{"formula": "FNSiSnZn6", "sg": "#216", "xc": "r2SCAN", "remark": "doubtful", "DOS near E_F (about ±0.2 eV) [states/eV per atom]": 0.248}
{"formula": "Cu2Pt3Rh2", "sg": "#160", "xc": "PET-OMat-S (machine-learned potential)", "C44 [GPa]": 64.21, "Poisson's ratio (Voigt–Reuss–Hill average)": 0.334, "polycrystalline P-wave velocity [km s⁻¹]": 4.491, "v_t (polycrystal) [km s⁻¹]": 2.245, "θ_D from the mean sound velocity [K]": 309.3}
{"formula": "delafossite ScCuO2", "sg": "R-3m", "case": "+3% biaxial strain in the (0001) plane", "xc": "rigid-ion Morse (force field)", "elastic strain energy [meV per atom]": 17.83, "mean in-plane stress (negative in compression) [GPa]": 7.069}
{"formula": "FeGa3Rh2", "sg": "#123", "xc": "PET-OMat-S (machine-learned potential)", "remark": "without LO-TO splitting", "maximum zone-center phonon frequency (no LO-TO splitting) [cm⁻¹]": 252}
{"formula": "Mo2O7Y2", "sg": "#227", "case": "biaxially strained by -1% in the (001) plane", "xc": "r2SCAN", "net spin moment [μB/atom]": 0.36}
{"formula": "SSn3", "sg": "#25", "case": "biaxially strained by +1% in the (001) plane", "xc": "PBEsol", "remark": "doubtful: the k-mesh, or the interpolation on it, may be too coarse", "DOS near E_F (about ±0.2 eV) [states/eV per atom]": 0.405, "avg. Fermi velocity v_F [10⁵ m/s]": 7.028}
{"formula": "Hg3Se4Te2Zn3", "sg": "#156", "case": "under uniaxial strain of -3% in the [0001] direction", "xc": "HSE06", "calculated band-gap energy [eV]": 0.63}
{"formula": "CaLaPb2Pd2", "sg": "#164", "xc": "HISS", "average volume per atom [Å3/atom]": 24.3}
{"formula": "As3B2In2N", "sg": "#38", "case": "pressure: 3 GPa", "xc": "HSE06", "calculated band-gap energy [eV]": 0.00}
{"formula": "ordered K0.5Na0.5Zn0.5Cd0.5Sb0.5As0.5", "sg": "#156", "xc": "evGW@r²SCAN", "strong-absorption onset (α = 10 μm⁻¹) [eV]": 1.771, "reflectance at 589 nm [%]": 29.70, "index of refraction n for 589 nm light": 3.280, "extinction coefficient at 589 nm": 0.587, "index of refraction n for 193 nm light": 1.200, "extinction coefficient at 193 nm": 1.462}
{"formula": "CGe2La2Mn2", "sg": "#12", "xc": "PET-OMat-S (machine-learned potential)", "average volume per atom [Å3/atom]": 18.8}
{"formula": "Lu6TeO12", "sg": "R-3", "xc": "PBEsol", "remark": "doubtful: two programs disagree under PBEsol", "calculated band-gap energy [eV]": 2.50}
{"formula": "Pt2S3Se3Sn", "sg": "#156", "case": "biaxially strained by -2.4% in the (0001) plane", "xc": "EV93", "remark": "doubtful", "CBM effective mass [m_0]": 0.50}
{"formula": "InPd6Te", "sg": "#123", "xc": "PBEsol", "DOS near E_F (about ±0.2 eV) [states/eV per atom]": 0.537}
{"formula": "GeMn2Se4", "sg": "#121", "xc": "MACE-MPA-0 (machine-learned potential)", "average volume per atom [Å3/atom]": 26.3, "measured": "GeMn2Se4 (Pnma): volume = 23.35 Å³/atom (diffraction)"}
{"formula": "CaGe2IrMn", "sg": "#119", "xc": "BLYP", "remark": "doubtful: it includes the strain energy of another functional's geometry", "formation energy [eV/atom]": -0.45}